Calculated properties

UNiGa (P-62m)
functional: SevenNet-l3i5 (machine-learned potential)
volume: 17.0 Å^3/atom
lab value: volume 17.32 Å³/atom (diffraction)